Computed values

PBEsol+DMFT run on TaVN2 (Cmc21, #36) finished: highest long-lived on-site d-electron moment in the paramagnetic (PM) phase = 0.000 Bohr magnetons, highest instantaneous on-site magnetic moment of the d electrons = 1.655 Bohr magnetons, m*/m_band = 1.181
DFT (PBEsol) run on SrLaIr (P3m1, #156) finished: B0 = 26 GPa
HSE06 hybrid DFT run on CsNS3 (R3m, #160), fixed FrNS3 cell finished: calculated minimum direct band gap = 0.895 eV
HISS run on Cs2LiCdF6 (I4/mmm) (remark: doubtful: it relaxed to a cell whose proportions differ from the given one's by over 8%) finished: calculated band-gap energy = 0.00 eV
DFT (PBEsol) run on ZrTaNb (I4mm) finished: mass density = 10.59 g/cm3, mean nearest-neighbour distance = 2.836 angstrom, cell parameter a = 3.339 angstrom, cell parameter along the c axis = 10.27 angstrom, average Zr-site bond length (14 nearest neighbors) = 3.137 angstrom
PBEsol+DMFT run on LuNbS4 (I41/a, #88) finished: highest long-lived on-site d-electron moment in the paramagnetic (PM) phase = 0.048 Bohr magnetons, highest instantaneous on-site magnetic moment of the d electrons = 1.640 Bohr magnetons
r2SCAN-L run on L12 TiPd3 (Pm-3m, #221), +1% (001) biaxial strain finished: volume = 15.2 Å3/atom; vs experimental value: unstrained TiPd3 (Pm-3m): volume 13.94 Å³/atom (diffraction)
HLE17 run on 3R-tungsten(IV) sulfide, under uniaxial strain of -2.4% in the [1-100] direction, other dimensions fixed finished: calculated minimum direct band gap = 1.980 eV; vs experimental value: unstrained WS2 (3R, R3m): smallest direct gap 2.06 eV (77 K, A exciton transition energy, exciton binding not added)
r2SCAN meta-GGA run on Ga2Al3P4As (Imm2, #44), P = 2 GPa (remark: without LO-TO splitting) finished: top zone-centre optical mode = 478 cm^-1
DFT (PBEsol) run on Hf4CO3 (Pm-3m, #221) finished: B0 = 229 GPa
HSE06 hybrid DFT run on Hf2PtS3Se3 (P3m1, #156) finished: calculated minimum direct band gap = 1.951 eV
DFT (PBEsol) run on Mg2ScGe (P4/mmm, #123) finished: volume = 19.0 Å3/atom
HSE03 run on V3B4 (Immm, #71) finished: calculated band-gap energy = 0.00 eV
optPBE-vdW run on Cu2MnZrSe4 (Fmm2, #42) finished: magnetic moment = 0.00 μB/atom
HSE03 run on Sc2InN (P63/mmc, #194) finished: calculated band-gap energy = 0.00 eV
r2SCAN meta-GGA run on trimagnesium dinitride (P63/mmc, #194) (remark: without LO-TO splitting) finished: top zone-centre optical mode = 695 cm^-1
vdW-DF3-opt1 run on PtCu2Al (P4/mmm, #123) finished: volume = 12.9 Å3/atom
DFT (PBEsol) run on NbWTi2Si4 (Pmm2, #25) (remark: without LO-TO splitting) finished: top zone-centre optical mode = 427 cm^-1
r2SCAN meta-GGA run on VW (Cmmm, #65) finished: room-temperature resistivity = 9.0 μΩ-cm
r2SCAN meta-GGA run on Heusler TiFe2Sn (Fm-3m), +5.4% shear strain between [001] and [110] finished: lowest zone-centre optic mode frequency (negative when imaginary) = 227.9 cm^-1
HISS run on chalcopyrite magnesium silicon nitride (remark: without LO-TO splitting) finished: top zone-centre optical mode = 932 cm^-1; vs experimental value: MgSiN2 (wurtzite-derived orthorhombic, Pna21): highest zone-centre phonon 1026 cm⁻¹ (powder, Raman)
HSE06 hybrid DFT run on Sc2TiGa (P4/mmm) finished: lowest zone-centre optic mode frequency (negative when imaginary) = 152.4 cm^-1
HSE06 hybrid DFT run on Ag2CdSiSe4 (Pmn21, #31) finished: frequency of the highest optical mode at Γ in the computed cell = 430.6 cm^-1
HSE06 hybrid DFT run on ZrTiW4Mo6 (C2/m) (remark: without LO-TO splitting) finished: top zone-centre optical mode = 296 cm^-1
PET-OMAD-S (machine-learned potential) run on VW2CN2 (Amm2, #38) finished: B0 = 346 GPa
DFT (PBEsol) run on CaSbO2Cl (P21/m, #11), +1% (001) biaxial strain finished: static k value = 14.1
EAM (force field) run on Ta2W4Ti (R-3m, #166) finished: elastic constant C44 = 92.76 GPa, Poisson's ratio from the Hill-averaged bulk and shear moduli = 0.301, speed of sound (longitudinal, polycrystalline) = 4.703 km/s, shear sound speed (polycrystalline) = 2.511 km/s, elastic Debye temperature θD = 326.9 K
r2SCAN meta-GGA run on Pt3Cd (P4/mmm, #123) finished: formation energy from the elements = -0.17 eV/atom
r2SCAN meta-GGA run on Sn5SSe3Te (R3m, #160), fixed Ge5SSe3Te cell finished: lowest zone-centre optic mode frequency (negative when imaginary) = 47.51 cm^-1
HSE06 hybrid DFT run on ZrIrAs (F-43m, #216), fixed TiIrAs cell finished: calculated minimum direct band gap = 2.295 eV
HSE06 hybrid DFT run on Hf3Cu (P4/mmm, #123) finished: mean density of states in a window of roughly ±0.2 eV centred on EF = 0.577 states/eV per atom, Fermi-surface average of vF = 2.911 10⁵ m/s, Voigt–Reuss–Hill shear modulus = 59.38 GPa, Young's modulus (Voigt–Reuss–Hill average) = 151.6 GPa, elastic constant C11 = 196.2 GPa, elastic constant C12 = 63.07 GPa
SevenNet-0 (machine-learned potential) run on CoPd5 (P-62m, #189) finished: formation energy from the elements = 0.04 eV/atom